DFT results

crystal	space group	method	remark	result	experiment
Co4Ni5Ga	Cmmm	r2SCAN	-	density 9.16 g/cm³; cohesive energy 4.60 eV/atom; states at Fermi level 0.659 per eV per atom	-
zircon-type yttrium phosphate	-	r2SCAN	-	volume 12.0 Å³ per atom	volume = 11.87 Å³/atom (diffraction)
NbAsO4	P21/c, monoclinic	r2SCAN+D3	-	exfoliation energy 32.2 meV/Å²; exfoliation energy without the dispersion term 16.5 meV/Å²	-
TmCu3I3Cl3	C2/m	HSE06	4f levels left out	calculated band gap 3.00 eV	-
Cd2TaF6	P-1, triclinic	HSE06	-	calculated least direct gap 0.77 eV	-
V2Ru3Te	I4/mmm, tetragonal	r2SCAN	-	density 8.22 g/cm³; energy above competing phases 54 meV/atom; cohesive energy 5.38 eV/atom; states at Fermi level 0.25 per eV per atom	-
TlScW2O8	P-3m1	r2SCAN+rVV10	-	shear modulus 20 GPa; Young's modulus 52 GPa	-
CuCoO2	P42/mmc	r2SCAN+U	-	density 5.67 g/cm³; energy above competing phases 63 meV/atom	-
WFeIr2	Cmcm, orthorhombic	r2SCAN	-	bulk modulus 298 GPa	-
MnCo5Al6	Cmmm, orthorhombic	r2SCAN	-	formation energy -0.47 eV per atom	-
Ta7WSi16	P222	r2SCAN	-	density 9.11 g/cm³; energy above competing phases 50 meV/atom; cohesive energy 6.16 eV/atom; states at Fermi level 0.23 per eV per atom	-
antiperovskite Sr3SnO	Pm-3m, cubic	the study of doping limits (r2SCAN+rVV10, against HSE06's band edges)	-	n-type doping limit below the conduction-band bottom -0.63 eV; p-type doping limit above the valence-band top -1.27 eV	-
RbCu2VSe2S2	Ama2	r2SCAN	-	net magnetic moment 0.00 μB per atom	-
Ca4Ni3FeO8	R-3m, rhombohedral	r2SCAN+U	-	net magnetic moment 0.00 μB per atom	-
NaCu3Ti4O12	Cmmm, orthorhombic	r2SCAN	-	net magnetic moment 0.00 μB per atom	-
Ti2CSe2	P-3m1, trigonal	r2SCAN	-	density 5.15 g/cm³; energy above competing phases 108 meV/atom; cohesive energy 5.47 eV/atom; states at Fermi level 0.29 per eV per atom	-